First-principles data

- matlockite-type yttrium oxychloride, +3% biaxial strain in the (001) plane: DFT (PBEsol) m_e* 0.79 m_0
- EuBi3 [P4/mmm]: DFT (PBEsol) (remark: doubtful: the k-mesh, or the interpolation on it, may be too coarse) cell length a 4.895 Å, c 4.975 Å, average nearest-neighbour interatomic distance 3.462 Å, minimum first-shell distance around Bi 3.462 Å, d_max from Bi to its first coordination shell 3.490 Å
- 1T-titanium diselenide [#164], -0.75% biaxial strain in the (0001) plane: PBE+D3(BJ) average volume per atom 20 Å^3/atom [measured: unstrained TiSe2 (P-3m1): volume = 21.60 Å³/atom (diffraction)]
- Al2Ga [#15], at 12 GPa: DFT (PBEsol) cell length a 4.819 Å, length of lattice vector b 8.247 Å, c 4.760 Å, mass per unit volume 4.631 g/cc, average nearest-neighbour interatomic distance 2.732 Å, minimum first-shell distance around Al 2.732 Å
- Ga2Al2SnO8 [C2/m], +3% uniaxial strain along [001]: DFT (PBE) cell length a 12.02 Å, length of lattice vector b 3.050 Å, c 9.896 Å, mass per unit volume 4.906 g/cc, average nearest-neighbour interatomic distance 1.898 Å, minimum first-shell distance around Sn 2.062 Å
- Sn2Fe3Mn3 [#187], +1.5% biaxial strain in the (0001) plane: MACE-MPA-0 (machine-learned potential) average volume per atom 15 Å^3/atom
- InScY6N8 [#12]: HSEsol theoretical band-gap energy 1.4 eV
- MoCrO6 [Amm2], +1.2% biaxial strain in the (001) plane: PET-OMAD-S (machine-learned potential) average volume per atom 14 Å^3/atom
- HfZrS4 [P3m1]: r²SCAN+D3(BJ) average volume per atom 23 Å^3/atom
- Mg4Te3Se [P-43m]: DFT (PBEsol) m_e* 0.19 m_0
- tetragonal strontium zirconate, -0.8% uniaxial strain along [001]: BLYP theoretical band-gap energy 3.5 eV
- CoMn [Pm-3m]: TPSS magnetization M 2.0 μB per atom